At the r2SCAN meta-GGA level, Al2Ge2O7 (space group P21/c) shows a formation enthalpy of -2.5 eV atom⁻¹.
At the PET-OMat-S (machine-learned potential) level, Pd3NiGa4 (space group R3) shows a formation enthalpy of -0.6 eV atom⁻¹.
According to DFT-LDA, Pb2CdS2Se (space group I4/mmm) has a formation enthalpy of -0.6 eV atom⁻¹.
According to GGA-PBEsol, Mg2Cd2Te3S (space group Cm) has a formation enthalpy of -0.7 eV atom⁻¹.
At the DFT-LDA level, copper indium sulfide (CuInS2) (space group Pna2_1) (remark: doubtful: it includes the strain energy of another functional's geometry) shows a formation enthalpy of -0.6 eV atom⁻¹. Experiment gives CuInS2 (I-42d) a formation enthalpy of -222 kJ/mol, or -0.574 eV per atom (give or take 0.034, from 902 to 1,110 K, by Knudsen-cell mass spectrometry).
At the r2SCAN+D3(BJ)-ATM+SOC level, Y8Ti (space group I4/mmm) (remark: doubtful: it includes the strain energy of another functional's geometry) shows a formation enthalpy of 0.1 eV atom⁻¹.
According to PET-OMat-S (machine-learned potential), Cr2As (space group P4/nmm) has a formation enthalpy of 0.0 eV atom⁻¹.
According to MACE-MPA-0 (machine-learned potential), CuAgB2S4 (space group I-4) has a formation enthalpy of -0.3 eV atom⁻¹.
According to HSE06 hybrid DFT, OsSi2 (space group Cmce) (remark: doubtful: it includes the strain energy of another functional's geometry) has a formation enthalpy of -0.6 eV atom⁻¹. Experiment gives it a formation enthalpy of -24.6 kcal/mol (298 K).
At the N12 level, ZrCo4Ge6 (space group I-42m) (remark: doubtful: it includes the strain energy of another functional's geometry) shows a formation enthalpy of -0.5 eV atom⁻¹.
At the PET-OMat-S (machine-learned potential) level, Mg2Cd4S2TeSe3 (space group C2) shows a formation enthalpy of -0.7 eV atom⁻¹.
According to PET-OMAD-S (machine-learned potential), Rh3Sn (space group Pm-3m) has a formation enthalpy of -0.3 eV atom⁻¹.